Cs2SnBr4I2 [I4/mmm] was studied in r2SCAN meta-GGA, where its ΔE_f equals -1.45 eV atom⁻¹.
Within PET-MAD-S 1.6 (machine-learned potential), Y5ScIn2N2 [I4/mmm] is found to have a ΔE_f of -1.22 eV atom⁻¹.
In3GaAs4 [Amm2] was studied in mBEEF (remark: doubtful: it includes the strain energy of another functional's geometry), where its ΔE_f equals -0.28 eV atom⁻¹.
Cu2HfSe3 [C2/m] was studied in HSE06 hybrid DFT, where its ΔE_f equals -0.91 eV atom⁻¹.
Within r2SCAN meta-GGA, Pd2Ni2Zn3 [R-3m] is found to have a ΔE_f of -0.31 eV atom⁻¹.
Lu3Y2LaN6 [C2/m, No. 12] was studied in HSE06 hybrid DFT (remark: doubtful: it includes the strain energy of another functional's geometry), where its ΔE_f equals -1.78 eV atom⁻¹.
NiPtRhW [I-4m2, No. 119] was studied in HSE06 hybrid DFT (remark: doubtful: it includes the strain energy of another functional's geometry), where its ΔE_f equals -0.28 eV atom⁻¹.
Within DFT (PBEsol), Ga11Ti5 [P4mm, No. 99] is found to have a ΔE_f of -0.46 eV atom⁻¹.
Within r2SCAN+rVV10+SOC, SiSe2 [P21/c, No. 14] is found to have a ΔE_f of -0.50 eV atom⁻¹. Experiment gives SiSe2 (Ibam) a formation enthalpy of -180 kJ/mol, or -0.61 eV/atom (298 K, thermochemical tables).
CsBi2F7 [Cmmm] was studied in DFT (PBEsol), where its ΔE_f equals -2.53 eV atom⁻¹.
Within HSE06 hybrid DFT, Ba4Mg4Pb3Ge [I4mm] is found to have a ΔE_f of -0.60 eV atom⁻¹.
Within rSCAN, SnNaF2Br [P21/m, No. 11] (remark: doubtful: it includes the strain energy of another functional's geometry) is found to have a ΔE_f of -2.21 eV atom⁻¹.